Formula & Space group & Case & Functional & Average volume per atom [Å³/atom] & measured \\
\hline
Nb$_3$Si$_5$C$_8$ & P3m1 & under an applied pressure of 3 GPa & optPBE-vdW & 11.9 & - \\
MgZrN$_2$ & P3m1 & - & PET-MAD-S 1.6 (machine-learned potential) & 12.7 & - \\
Cu2CdCl4 & I-42m & - & GFN1-xTB (tight binding) & 24.2 & - \\
SrCdSSe & R3m & - & MACE-MPA-0 (machine-learned potential) & 25.8 & - \\
NaAlSnPbO$_6$ & R3 & - & DFT-HSE06 & 11.7 & - \\
ZrIr$_7$ & Fm$\bar{3}$m & ε_[110] = +2%, uniaxial & PET-OMat-S (machine-learned potential) & 15.2 & - \\
NaAg2AlCl6 & R3 & +2.4% biaxial strain in the (10-10) plane & DFT-r2SCAN & 22.7 & - \\
ZrMoSi & Pnma & - & DFT-PBEsol & 16.5 & - \\
Ru$_2$Si$_3$Ge & Pn$\bar{3}$m & - & DFT-PBEsol & 15.4 & - \\
SnS$_2$ & P2$_1$/c & -2% biaxial strain parallel to (100) & HSE06+D3 & 28.5 & - \\
CaNiO$_2$ & P4/mmm & - & TPSS & 11.4 & - \\
NbAs & I41md & -0.75% uniaxial strain along [110] & DFT-r2SCAN & 17.5 & unstrained NbAs (I41md): volume = 17.39 Å³/atom (diffraction) \\
LuC$_2$ & C2/m & - & DFT-r2SCAN & 12.2 & - \\
Sr$_2$Fe$_2$OSe$_2$F$_2$ & I4/mmm & NSP calculation & DFT-r2SCAN & 15.7 & - \\
Rb2AgBiF6 & Fm-3m & - & DFT-r2SCAN & 19.8 & - \\
CdTiBr6 & R-3 & - & vdW-DF-cx & 27.1 & - \\